CaCuMg30O32 (P4/mmm, tetragonal) was studied in r2SCAN+U, where its highest Γ-point phonon frequency without LO–TO splitting equals 649 cm⁻¹, its strength of the most intense infrared absorption line normalised to the summed strength of all lines equals 47 %, its IR intensity of the strongest mode equals 17955 km/mol per formula unit, its total integrated infrared absorption intensity per unit volume equals 63.60 km/mol per Å³ and its wavenumber of the most intense infrared absorption band equals 379 cm⁻¹.
MAX-phase Ti2GaC was studied in r2SCAN, where its highest Γ-point phonon frequency without LO–TO splitting equals 648 cm⁻¹.
murdochite-type Ni6MnO8 was studied in r2SCAN+U, where its highest Γ-point phonon frequency without LO–TO splitting equals 598 cm⁻¹, its strength of the most intense infrared absorption line normalised to the summed strength of all lines equals 51 %, its IR intensity of the strongest mode equals 4280 km/mol per formula unit, its total integrated infrared absorption intensity per unit volume equals 57.93 km/mol per Å³ and its wavenumber of the most intense infrared absorption band equals 423 cm⁻¹.
Within r2SCAN, YAl3Ge3 (P6_3mc, hexagonal) is found to have a highest Γ-point phonon frequency without LO–TO splitting of 352 cm⁻¹ and a min. optical phonon freq. of -10 cm⁻¹.
YCo6P4 (P-6m2, hexagonal) was studied in r2SCAN, where its highest Γ-point phonon frequency without LO–TO splitting equals 416 cm⁻¹, its min. optical phonon freq. equals 106 cm⁻¹ and its frequency of Y vibrating in phase with its periodic images equals 187.8 cm⁻¹.
Within r2SCAN, NaClO4 (Pnma) is found to have a highest Γ-point phonon frequency without LO–TO splitting of 1206 cm⁻¹.
Within r2SCAN, NbBO4 (I41/amd) is found to have a highest Γ-point phonon frequency without LO–TO splitting of 986 cm⁻¹, a position of the strongest Raman peak between 700 and 1400 cm⁻¹ of 969 cm⁻¹, a dS/dΩ of the strongest Raman line within 700–1400 cm⁻¹ of 479.9 10⁻⁹ per cm and steradian, an integrated intensity of the strongest Raman peak between 700 and 1400 cm⁻¹ relative to the whole spectrum of 32 % and a total Raman scattering efficiency in the 700–1400 cm⁻¹ range (excluding LO modes) of 840.8 10⁻⁹ per cm and steradian.
Within r2SCAN, powellite (CaMoO4) is found to have a highest Γ-point phonon frequency without LO–TO splitting of 893 cm⁻¹, a position of the strongest Raman peak between 120 and 400 cm⁻¹ of 323 cm⁻¹, a dS/dΩ of the strongest Raman line within 120–400 cm⁻¹ of 188.5 10⁻⁹ per cm and steradian, an integrated intensity of the strongest Raman peak between 120 and 400 cm⁻¹ relative to the whole spectrum of 15 % and a total Raman scattering efficiency in the 120–400 cm⁻¹ range (excluding LO modes) of 504.3 10⁻⁹ per cm and steradian. Experimentally, it has a highest zone-centre phonon of 877 cm⁻¹ (Raman spectroscopy).